First-principles data

1. TlCr4VS8 (C2/m): r2SCAN meta-GGA E_f -1.03 eV/atom
2. BeAl2O4 (P-3m1): HSE06 hybrid DFT E_f -3.03 eV/atom [measured: BeAl2O4 (Pnma): formation enthalpy -3.407 eV/atom (298 K, Kubaschewski's thermochemical tables)]
3. mazorite (barium orthophosphate): r2SCAN meta-GGA B_0 80 GPa
4. NiMnS2 (Cm): HSE06 hybrid DFT maximum atomic magnetic moment μ_max 4.22 μ_B, μ_0M 0.00 T
5. orthorhombic perovskite ferrous titanate: a learned potential, harmonic, on a structure that the potential relaxed and DFT didn't lowest Γ-point optical phonon frequency from a machine-learned potential (negative if imaginary) -162 cm⁻¹, MLIP highest zone-center phonon frequency without the non-analytical correction 775 cm⁻¹, phonon ω_min over cell-doubling q (ML potential, < 0 if imaginary) -105 cm⁻¹, most negative phonon frequency (MLIP, 0 if no imaginary modes) -162 cm⁻¹, MLIP maximum phonon frequency 775 cm⁻¹ [measured: FeTiO3 (ilmenite, R-3): highest zone-centre phonon 681.7 cm⁻¹ (300 K, Raman spectroscopy)]
6. lanthanum iron borate (LaFe3(BO3)4) (R32): a test of r²SCAN+U's magnetic order (no splitting calculated) HSE06-calculated average altermagnetic (AM) splitting of opposite-spin bands 0.000 eV
7. UTi2 (R3m): r²SCAN+D4 E_f 0.12 eV/atom
8. CsAg3S2 (P-3m1): r²SCAN+rVV10 volume 29.0 Å³ per atom [measured: CsAg3S2 (C2/m): volume 24.09 Å³/atom (diffraction)]
9. CsInBiSb (C2/m): r²SCAN+rVV10 volume 40.9 Å³ per atom
10. Cs5Pr3Te7 (P2/m): DFT (PBE) (remark: 4f levels left out) calculated smallest valence-to-conduction band separation at the same k-point 0.39 eV
11. Ru3Al2B2 (Cmmm): r2SCAN meta-GGA occupied Ru d-band center -3.38 eV
12. CsGaS2 (Fddd): DFT (PBE) crystallographic density D_x 3.34 g/cc, energy relative to the most stable decomposition products -60 meV atom⁻¹, atomization energy per atom 3.44 eV/atom
13. 3R-silver nickelate (R-3m): r2SCAN meta-GGA crystallographic density D_x 7.29 g/cc, energy relative to the most stable decomposition products -61 meV atom⁻¹, atomization energy per atom 4.11 eV/atom, Fermi-level density of states 0.41 per eV per atom
14. La2CdBi4 (I-4m2), no spin: r2SCAN meta-GGA volume 32.8 Å³ per atom
15. MgMn2Te3 (P4/nmm): r²SCAN+rVV10 volume 30.1 Å³ per atom
16. 1T-tin(IV) selenide (P-3m1): DD-RSH-CAM with spin-orbit coupling calculated electronic band gap 1.37 eV [measured: band gap 1.0 eV (n-type)]
17. OsRhAl2 (I4/mmm): r2SCAN meta-GGA B_0 235 GPa
18. CaPb3S4 (Pm-3m): r2SCAN meta-GGA net magnetization 0.00 μB/atom
19. Nb2O2N (P-3m1): r²SCAN+rVV10 E_f -2.05 eV/atom
20. AuTe2Br (Cmcm): r²SCAN+rVV10 E_f -0.23 eV/atom
21. rubidium hexafluoroantimonate (RbSbF6) (C2/m): DFT (PBE) crystallographic density D_x 2.48 g/cc, energy relative to the most stable decomposition products -252 meV atom⁻¹, atomization energy per atom 3.85 eV/atom
22. CsIrSe2 (R-3m): r²SCAN+rVV10 calculated electronic band gap 1.25 eV
23. potassium ruthenate (K2RuO4) (C2/m): r2SCAN meta-GGA calculated electronic band gap 1.28 eV
24. TlSrI3 (R3c): a learned potential, harmonic, on a structure that the potential relaxed and DFT didn't lowest Γ-point optical phonon frequency from a machine-learned potential (negative if imaginary) 23 cm⁻¹, MLIP highest zone-center phonon frequency without the non-analytical correction 133 cm⁻¹, phonon ω_min over cell-doubling q (ML potential, < 0 if imaginary) 11 cm⁻¹, most negative phonon frequency (MLIP, 0 if no imaginary modes) 0 cm⁻¹, MLIP maximum phonon frequency 154 cm⁻¹, average phonon frequency from a machine-learning interatomic potential 66 cm⁻¹
25. Cs2CuSbSe4 (Fddd): r²SCAN+rVV10 crystallographic density D_x 4.79 g/cc, energy relative to the most stable decomposition products 56 meV atom⁻¹, atomization energy per atom 3.17 eV/atom
26. La2MnSi2H2 (Cmcm): r2SCAN meta-GGA crystallographic density D_x 5.25 g/cc, energy relative to the most stable decomposition products 6 meV atom⁻¹, atomization energy per atom 4.33 eV/atom, Fermi-level density of states 0.14 per eV per atom
27. Ba3NiS5 (P6_3/m): r2SCAN meta-GGA net magnetization 0.00 μB/atom
28. KIrCl4F2 (C2/c): a study of an altermagnet's splitting in HSE06 (with r²SCAN's k-mesh correction) (remark: from a coarse k-mesh) HSE06-calculated average altermagnetic (AM) splitting of opposite-spin bands 0.018 eV
29. Eu2IF3 (P-3m1): r²SCAN+rVV10 volume 19.4 Å³ per atom
30. Ir3Si (I4/mcm), compare: mixture: PBE against the same mixture E(compound) − E(competing-phase mixture) in DFT-PBE 12 meV atom⁻¹
31. NaIrSn4 (I4/mcm): r2SCAN meta-GGA crystallographic density D_x 7.75 g/cc, atomization energy per atom 3.72 eV/atom, Fermi-level density of states 0.22 per eV per atom
32. Bi2Th3O8I2 (R-3m): HSE06 hybrid DFT calculated electronic band gap 3.00 eV